Si5Ge3 (P-43m), uniaxial [110] strain of -0.75% by SevenNet-0 (machine-learned potential) (remark: without LO-TO splitting) => ω_max(Γ) 369 cm-1
MoCSi (I4mm), +1.6% biaxial strain in the (001) plane, other dimensions held by PET-OMat-S (machine-learned potential) (remark: without LO-TO splitting) => ω_max(Γ) 468 cm-1
LiRuIn2 (Fm-3m) by GGA-PBE (remark: without LO-TO splitting) => ω_max(Γ) 328 cm-1
TaNbBi2 (Cm) by PET-OMat-S (machine-learned potential) (remark: without LO-TO splitting) => ω_max(Γ) 198 cm-1
CaSrHf2O6 (P4/mmm) by MACE-MPA-0+D3(BJ) (machine-learned potential) (remark: without LO-TO splitting) => ω_max(Γ) 847 cm-1
tetragonal SiS2 (I-42d), +1.5% biaxial strain in the (001) plane by LDA (remark: without LO-TO splitting) => ω_max(Γ) 546 cm-1 [experiment: unstrained SiS2 (bulk chain structure of edge-sharing tetrahedra, Ibam): highest zone-centre phonon = 630 cm⁻¹ (Raman)]
Ta2NbCN2 (Imm2) by PET-OMat-S (machine-learned potential) (remark: without LO-TO splitting) => ω_max(Γ) 710 cm-1
La2RuAlO6 (Fm-3m) by SevenNet-0 (machine-learned potential) (remark: without LO-TO splitting) => ω_max(Γ) 774 cm-1
Al5P4Sb (I-4) by revPBE+D3 (remark: without LO-TO splitting) => ω_max(Γ) 435 cm-1
Sc5N4P (R-3m) by MACE-MPA-0 (machine-learned potential) (remark: without LO-TO splitting) => ω_max(Γ) 591 cm-1
GaAl3N4 (Pmm2) by r²SCAN (remark: without LO-TO splitting) => ω_max(Γ) 766 cm-1
Fe9CoPtPd (Pm) by PET-OMat-S (machine-learned potential) (remark: without LO-TO splitting) => ω_max(Γ) 277 cm-1
Ga4TeSe2S (P3m1) by SevenNet-l3i5+D3(BJ) (machine-learned potential) (remark: without LO-TO splitting) => ω_max(Γ) 282 cm-1
SiHfCN (P4/mmm) by MACE-MPA-0 (machine-learned potential) (remark: without LO-TO splitting) => ω_max(Γ) 466 cm-1
Cs2SnI6 double perovskite, uniaxial [001] strain of -1% by PET-OMAD-S (machine-learned potential) (remark: without LO-TO splitting) => ω_max(Γ) 161 cm-1
Cd4SSeTe2 (Pm) by PET-OMat-S+D3(BJ) (machine-learned potential) (remark: without LO-TO splitting) => ω_max(Γ) 258 cm-1
MgCuO2 (P-6m2) by GGA-PBEsol (remark: without LO-TO splitting) => ω_max(Γ) 535 cm-1
KTlAl2H8 (Cmmm) by GGA-PBEsol (remark: without LO-TO splitting) => ω_max(Γ) 1824 cm-1
K6SbBi (P-6m2) by PET-MAD-S 1.6 (machine-learned potential) (remark: without LO-TO splitting) => ω_max(Γ) 133 cm-1
CdZnTe2 (R3m), +2% isotropic strain within the (0001) plane by PET-OMat-S (machine-learned potential) (remark: without LO-TO splitting) => ω_max(Γ) 161 cm-1
GeSe, sheet, isotropic in-plane strain of -1.5% by PET-OMAD-S (machine-learned potential) (remark: without LO-TO splitting) => ω_max(Γ) 222 cm-1
BaLaAlO4 (I4mm) by SevenNet-0 (machine-learned potential) (remark: without LO-TO splitting) => ω_max(Γ) 548 cm-1
GaBNAs (R3m) by PET-MAD-S 1.6 (machine-learned potential) (remark: without LO-TO splitting) => ω_max(Γ) 881 cm-1
B2 TiRu (Pm-3m) by GGA-PBE (remark: without LO-TO splitting) => ω_max(Γ) 219 cm-1